First-principles data

PdZnP2O7 in #74
functional: DFT-r2SCAN
nearest neighbours (P–O): 1.48 Å
nearest neighbours (Zn–O): 1.93 Å
nearest neighbours (Pd–O): 2.04 Å

Ca4NiGa in C2/c
functional: DFT-r2SCAN
magnetic moment: 0.0 μB/atom

PbFeCl5 in C2/c
functional: r2SCAN+U+rVV10
electron mass (at 3° from a): 29 m_e
electron mass (along b): 44 m_e

Ir6Ta7B8 in #175
functional: DFT-r2SCAN
interband ε2 (3 eV): 21
interband ε2 (5 eV): 12

ZnZr2Sc2 in #139
functional: DFT-r2SCAN
absorption of a small sphere in water (400 to 700 nm): 18 μm²/μm³
absorption of a small sphere in water (700 to 1350 nm): 5.2 μm²/μm³

In2Pd2Ba in #12
functional: DFT-r2SCAN
interband ε2 (3 eV): 6.0
interband ε2 (5 eV): 4.8

Sc2PdCuAl4 in Amm2
functional: DFT-r2SCAN
interband ε2 (0.5 eV): 28
interband ε2 (0.75 eV): 30
interband ε2 (1 eV): 43
interband ε2 (1.25 eV): 36
interband ε2 (1.5 eV): 33
interband ε2 (2 eV): 22

BiSnPt2Ba in #11
functional: r2SCAN+rVV10
width of hyperbolic range: 0.00 eV
mean interband ε2 from 800 to 2500 nm: 36

IrTaSi in #216
functional: DFT-r2SCAN
volume: 17 Å³/atom
measured: IrTaSi (Pnma): volume = 14.64 Å³/atom (diffraction)

WTe3 in #14
functional: r2SCAN+rVV10
shear modulus: 20.6 GPa
Young's modulus: 52.6 GPa
Poisson ratio: 0.28
density: 8.46 g/cm³
hydrostatic bulk modulus: 31.2 GPa
universal anisotropy index: 3.7

Mo2NdSbO9 in #15
functional: DFT-r2SCAN
electron mass (at 2° from [10−1]): 2.5 m_e
electron mass (at 11° from [101]): 3.5 m_e
electron mass (along b): 4.2 m_e

IrSr2P in #11
functional: r2SCAN+rVV10
mean Bader basin volume (Sr): 20.7 Å³
mean Bader basin volume (Ir): 34.2 Å³
mean Bader basin volume (P): 28.0 Å³